First-principles data

La8NTe3S3 in R-3m by r²SCAN+rVV10 => mean Bader charge (La) 1.39 e, mean Bader charge (N) -1.91 e, mean Bader charge (Te) -1.42 e, mean Bader charge (S) -1.65 e
monoclinic CuPO₄ in Cc, no. 9 by r²SCAN+rVV10 => energy above hull 120 meV/atom, cohesive energy 4.76 eV/atom, density 3.85 g/cm³
tetragonal PrSi₂ in I4₁/amd, no. 141 by r2SCAN => unscreened plasma energy of free electrons 5.53 eV, least unscreened plasma energy over polarisations 5.29 eV, lowest plasmon 15.07 eV, plasmonic quality −ε1/ε2 at 633 nm 0.31, sunlight absorbed by an opaque piece 35 %, daylight through a 10 nm film 24 %
triclinic C₉H₁₁Cd₂NO₁₃ in P1̄, no. 2 by r²SCAN+rVV10 => electron mass (along a) 2.5 m_e
monoclinic YMn₃Si₂ in C2/m, no. 12 by r2SCAN => elastic constant (C11) 99.5 GPa, elastic constant (C12) 65.3 GPa, elastic constant (C13) 44.5 GPa, elastic constant (C22) 155 GPa, elastic constant (C23) 47.2 GPa, elastic constant (C33) 162 GPa
MgTiO3 in I4/mcm by r²SCAN shifted to the HSE06 gap => refractive index at long wavelengths 2.22, electronic permittivity 4.94, refractive index at 589 nm 2.31, birefringence at long wavelengths 0.003, birefringence at 589 nm 0.010, Abbe number 19 [expt.: MgTiO3 (geikielite (hexagonal), R-3): refractive index 2.19 (mean index)]
TiW in Cmmm by r2SCAN => nearest neighbours (Ti–W) 2.74 Å
C4H2CuN2O2 in C2/c by r²SCAN+rVV10 => volume 10.5 Å³/atom [expt.: volume 10.93 Å³/atom (293 K, diffraction)]
monoclinic RbCoRhCl₆ in C2, no. 5 by r²SCAN+U+rVV10 => electrons per atom (filled shells, Cl 3p) 5.5, band centre from the valence band top (filled shells, Cl 3p) -2.65 eV
monoclinic Ba₂CeAg₅S₆ in C2/m, no. 12 by r2SCAN => site moments (Ce) 1.00 μB
anatase HfO2 in I41/amd by r2SCAN => electrons per atom (filled shells, Hf 5d) 1.7, band centre from the valence band top (filled shells, Hf 5d) -2.82 eV, electrons per atom (filled shells, O 2p) 4.9, band centre from the valence band top (filled shells, O 2p) -1.85 eV
Y6AgGe2S14 in P1 by r²SCAN shifted to the HSE06 gap => refractive index at 589 nm (at 19° from b) 2.67, refractive index at 589 nm (at 23° from c) 2.71, refractive index at 589 nm (at 19° from a) 2.81